crystal & space group & case & experimental value & theory & remark & result \\
\hline
PtIrTe3 & R-3m & - & - & Eliashberg theory (on r2SCAN's linear response, with PBEsol's spin-orbit correction) & - & Sommerfeld coefficient γ in r2SCAN, with any correction for spin-orbit coupling 9.81 mJ/(mol K²); superconducting temperature by anisotropic Eliashberg theory in r2SCAN, with any correction for spin-orbit coupling 1.7 K; electron-phonon coupling λ in r2SCAN, with any correction for spin-orbit coupling 0.59; superconducting temperature by isotropic Eliashberg theory in r2SCAN, with any correction for spin-orbit coupling 1.4 K; London penetration depth without defects in r2SCAN, with any correction for spin-orbit coupling 64 nm; coherence length without defects in r2SCAN, with any correction for spin-orbit coupling 308 nm \\
NiTeO3 & R-3 & - & NiTeO3 (Pnma): ordered moment = 1.88 μB (for Ni, along b, 2.5 K, neutron powder diffraction) & r2SCAN+U & - & largest atomic moment 1.70 μB; magnetisation 0.00 T; lead of parallel spins over the best other order -9 meV per magnetic atom \\
NaAuO2 & Cmcm & (110) surface & - & r2SCAN+rVV10 & - & ionization energy 4.8 eV \\
Tb2Co3Ge5 & Ibam & - & - & GGA-PBEsol & 4f moments left out; the magnetic order is undecided & net magnetic moment 0.1 μB/atom \\
CdAsP & I212121, no. 24 & - & - & r²SCAN & - & lattice thermal conductivity in its best direction at 300 K by the Boltzmann equation in r2SCAN 5.56 W/(m K) \\
manganese(II) tungstate (MnWO4) & P2/c, no. 13 & temperature: 300 & - & HSE & without scattering by spins & lattice thermal conductivity in its best direction at 300 K by the Boltzmann equation in HSE06 6.42 W/(m K); mean lattice thermal conductivity with one isotope of each element at 300 K by the Boltzmann equation in HSE06 4.42 W/(m K); lattice thermal conductivity along a at 300 K by the Boltzmann equation in HSE06 4.11 W/(m K); lattice thermal conductivity along b at 300 K by the Boltzmann equation in HSE06 2.73 W/(m K); lattice thermal conductivity along c at 300 K by the Boltzmann equation in HSE06 6.37 W/(m K) \\
Mg3Fe8Al & P3m1 & - & - & r²SCAN & - & volume 14 Å³/atom \\
Nb5Al & Cmmm & - & - & r²SCAN & - & net magnetic moment 0.0 μB/atom \\
ZrGeSb & P4/nmm & - & - & r²SCAN & - & density 7.46 g/cm³; energy above competing phases 2 meV/atom; cohesive energy 4.69 eV/atom; states at Fermi level 0.32 per eV per atom \\
SrSm2Al2O7 & I4/mmm & - & - & r2SCAN, of the electrons alone, at long wavelengths & - & birefringence 0.007; refractive index 1.983 \\
ZnMgO2 & I-42d, no. 122 & - & - & r²SCAN & - & lattice thermal conductivity along a at 300 K by the Boltzmann equation in r2SCAN 28.84 W/(m K); lattice thermal conductivity along b at 300 K by the Boltzmann equation in r2SCAN 28.84 W/(m K); lattice thermal conductivity along c at 300 K by the Boltzmann equation in r2SCAN 30.66 W/(m K); free path beyond which half of the heat is carried at 300 K by the Boltzmann equation in r2SCAN 130.8 nm; mean lattice thermal conductivity with one isotope of each element at 300 K by the Boltzmann equation in r2SCAN 31.25 W/(m K); share of the heat-carrying phonons' scattering that is by four-phonon collisions at 300 K by the Boltzmann equation in r2SCAN 5.0 % \\
SnFe5 & P-3m1, no. 164 & - & - & GGA-PBEsol & - & density 8.86 g/cm³; energy above competing phases 81 meV/atom; states at Fermi level 0.79 per eV per atom \\